Simulation summary

We ran DFT (r2SCAN) on tetragonal YLa5Ge2N2 in #99 and found that its computed band gap is 0.0 eV.

We ran DFT (r2SCAN) on tetragonal Pt5ZrGd2Se in #139 and found that its computed band gap is 0.0 eV.

When monoclinic InCdAcO4 in #15 is calculated with DFT (r2SCAN), the computed band gap is 1.7 eV.

We ran r²SCAN+rVV10 on rhombohedral TiMgSb2O6 in #146 and found that its computed band gap is 2.5 eV.

We ran r²SCAN+rVV10 on orthorhombic Na2Se in #64 and found that its computed band gap is 2.3 eV.

When cubic ordered Cs0.5K0.5Au in #225 (start: r²SCAN) is calculated with GW (G0W0@r²SCAN), the computed band gap is 1.5 eV.

When hexagonal MnVP in #189 is calculated with DFT (r2SCAN), the computed band gap is 0.0 eV.

We ran r²SCAN+U on tetragonal Fe2SbO6 in #136 and found that its computed band gap is 0.1 eV.

When orthorhombic EuLa2O3I3 in #59 is calculated with DFT (r2SCAN), the computed band gap is 0.1 eV.

We ran r²SCAN+U on CeMgF6 in P42/m and found that its computed band gap is 2.8 eV.

We ran hybrid DFT (HSE06) on orthorhombic Sc2KF7 in #65 and found that its computed band gap is 8.3 eV.

When hexagonal Al3Y3Si2B in #189 is calculated with DFT (r2SCAN), the computed band gap is 0.0 eV.

We ran DD-RSH-CAM with spin-orbit coupling on orthorhombic ordered Cd0.5Zn0.5S in #33 and found that its computed band gap is 3.3 eV.

When cubic TlRhCs2H6 in #225 is calculated with DFT (r2SCAN), the computed band gap is 2.1 eV.

As measured, BiTaO4 (P-1) has a band gap of 3.06 eV (powder, UV-vis diffuse reflectance). When BiTaO4 in Cmc21 is calculated with DD-r²SCANH with spin-orbit coupling, the computed band gap is 4.0 eV.

We ran r²SCAN+D4 on trigonal IrTeBr in #156 and found that its computed band gap is 1.4 eV.

Experimentally, ZnTe (cubic, F-43m) has a band gap of 2.26 eV (300 K). When ZnTe in P6422 is calculated with hybrid DFT (HSE06), the computed band gap is 1.3 eV.

When LiLaMgSb2 in P3m1 (start: HSE06) is calculated with GW (G0W0@HSE06), the computed band gap is 1.1 eV.

When SrSi2 (P4332) is measured, the band gap is 0.04 eV (polycrystal, electrical transport). When β-SrSi2 in I41/amd is calculated with DFT (PBE), the computed band gap is 0.0 eV.

When La3Ni4Zn4 in Immm is calculated with DFT (PBE), the computed band gap is 0.0 eV.

We ran hybrid DFT (HSE06) on orthorhombic LuLiO2 in #62 and found that its computed band gap is 6.1 eV.

We ran GW (G0W0@r²SCAN) on palmierite-type Nb2Ba3O8 (start: r²SCAN) and found that its computed band gap is 6.6 eV.

When rhombohedral V3Cr2Se6 in #146 is calculated with hybrid DFT (HSE06), the computed band gap is 1.0 eV.

When Ba3Ge7S17 in P1 is calculated with HSEsol, the computed band gap is 2.7 eV.